DFT results

We ran r²SCAN on ordered Sr0.5Ca0.5O2 (C2) and found that its density is 3.83 g/cm³, its energy above competing phases is 18 meV/atom and its cohesive energy is 4.65 eV/atom.

When the (103) surface plane of Ni2SrGe2 (I4/mmm) (non-spin-polarized) is calculated with r²SCAN, the work function is 3.52 eV.

When AgCuCa2 (Amm2) is calculated with r²SCAN, the shear modulus is 18 GPa and the Young's modulus is 47 GPa.

When Nb5Ba2O9 (P4/mmm) is calculated with r2SCAN, for its lowest face, the surface energy is 1.11 J/m².

When ZnTbCsSe3 (Cmcm) is calculated with HSE06 (remark: 4f levels left out), the calculated band gap is 3.08 eV.

We ran r²SCAN on ZnTa2B (P63/mmc) and found that its formation energy is -0.30 eV/atom.

We ran r2SCAN+U on MgCs2SiO4 (Cmc21) and found that its net magnetic moment is 0.00 μB/atom.

When In5As3Se3 (Pmm2) is calculated with the study of doping limits (r2SCAN, against HSE06's band edges), the n-type doping limit below the conduction-band bottom is -0.57 eV, the p-type doping limit above the valence-band top is 0.48 eV and the lower doping limit is -0.57 eV.

When the (100) surface plane of V3Zr2Si4 (P21/c) is calculated with r²SCAN, the surface energy is 2.09 J/m2.

When the (213) surface plane of ZrCu4Te4 (I-42m) is calculated with r2SCAN+rVV10 (remark: may be polar), the surface energy is 0.64 J/m2.

We ran r²SCAN on Mo6TlSe8 (R-3) and found that its bulk modulus is 45 GPa.

We ran r2SCAN+U on Ni7MgBa8F32 (P1) and found that its shear modulus is 31 GPa and its Young's modulus is 80 GPa.

When Na2Pd3O4 (Immm) is calculated with r²SCAN, the electronic permittivity by r2SCAN is 7.84.

We ran r²SCAN on the (110) surface of half-Heusler MgCuBi (F-43m) and found that its work function is 3.96 eV.

We ran r2SCAN+rVV10 on NaP5 (Pnma) and found that its density is 2.39 g/cm³, its energy above competing phases is -2 meV/atom and its cohesive energy is 3.40 eV/atom.

When Sr6Pb2O (P21/c) is calculated with r2SCAN+rVV10, the density is 5.39 g/cm³, the energy above competing phases is 62 meV/atom and the cohesive energy is 3.43 eV/atom.

We ran HSE06 on AlIr2 (Pnma) and found that its calculated band gap is 0.00 eV.

When ordered In0.75Al0.25As (P-43m) is calculated with DD-r2SCANH with spin-orbit coupling, the excess of the least direct gap over the band gap by DD-r2SCANH is 0.00 eV.

We ran r²SCAN on the (100) surface of TiCo4Ga3 (I4/mmm) and found that its adsorption energy of whole H2O in r2SCAN is -0.87 eV.

We ran r²SCAN on Na2BaHg2O4 (P4/nbm) and found that its density is 6.18 g/cm³, its energy above competing phases is 198 meV/atom and its cohesive energy is 3.09 eV/atom.

When the (101) surface plane of AlRhTi2 (I4/mmm) is calculated with r²SCAN, the work function is 4.02 eV.

We ran r²SCAN on ZnNi2Sb (Fm-3m) and found that its shear modulus is 29 GPa and its Young's modulus is 82 GPa.

When CaGeN2 (I-42d) is calculated with r2SCANh, the net magnetic moment is 0.00 μB/atom.

When Zr2Sr3O7 (I4/mmm) is calculated with r²SCAN, the formation energy is -3.45 eV/atom.

We ran r²SCAN on W7Sn8AgO32 (P1) and found that its volume is 13.6 Å³/atom.

We ran r²SCAN on the (100) surface plane of Sr2SnO8H8 (P21/c) and found that its surface energy is 0.33 J/m2.

When the (10-11) surface plane of ternary skutterudite Rh2Ge3S3 is calculated with r²SCAN, the ionization energy is 4.93 eV.

We ran r2SCAN+rVV10 on the (001) surface plane of Al4Li3KSe6 (C2/m) and found that its ionization energy is 4.10 eV.

We ran r2SCAN, against HSE06's band edges on Sc_Ti in cubic Ti3Zn2O8 and found that its defect's donor level, below the conduction-band bottom is 3.71 eV, its defect's acceptor level, above the valence-band top is 0.88 eV, its defect's deepest level, from the nearer band edge is 0.88 eV, its peak of the defect's emission is 2.38 eV and its defect's classical barrier to capture is 1.22 eV.

We ran r2SCAN with the RPA's correction on V_C^{0} in Zr8C3N4 (C2/m) and found that its energy of a vacancy of C with the RPA's correction is 1.79 eV.

We ran r2SCAN+rVV10 on the (0001) surface plane of brucite magnesium hydroxide (P-3m1) and found that its surface energy is 0.30 J/m2.

When Gadox (gadolinium oxysulfide) is calculated with r²SCAN, the largest atomic moment is 6.86 μB, the magnetisation is 0.00 T and the lead of parallel spins over the best other order is -5 meV per magnetic atom. When Gd2O2S (P-3m1) is measured, the ordered moment is 6.78 μB (powder, for Gd, 1.8 K, magnetisation plateau above 12 T).